SrCaLi2Sn2 [P-3m1] by BEEF-vdW -> density of states within about 0.2 eV of the Fermi level 0.575 states/eV per atom
NiAs-type NbS [P63/mmc], +2% uniaxial strain along [1-100] by r2SCAN+SOC -> density of states within about 0.2 eV of the Fermi level 0.640 states/eV per atom, mean Fermi velocity 5.372 10⁵ m/s, energy relative to the unstrained cell 3.101 meV/atom, uniaxial stress, positive in tension 3.455 GPa
Ta2Co3Cu [R-3m], +2.25% shear strain between [0001] and [1-100] by optB86b-vdW -> density of states within about 0.2 eV of the Fermi level 1.079 states/eV per atom
hexagonal close-packed metallic rhodium by r²SCAN -> density of states within about 0.2 eV of the Fermi level 1.641 states/eV per atom, Drude plasma energy (mean over directions) 8.451 eV, Drude plasma energy (in the basal plane) 7.926 eV, Drude plasma energy (along c) 9.415 eV, resistivity times mean free path, ρλ (mean over directions) 3.692 10⁻¹⁶ Ω m², resistivity times mean free path, ρλ (in the basal plane) 4.529 10⁻¹⁶ Ω m² [observed: Rh (Fm-3m): plasma energy = 5.19 eV (from infrared Drude fit, optical), plasma energy = 4.16 eV (from infrared Drude fit, optical), product of resistivity and mean free path = 4.5 10⁻¹⁶ Ω m² (film, by Fuchs' model, Fuchs-Sondheimer fit of resistivity against thickness)]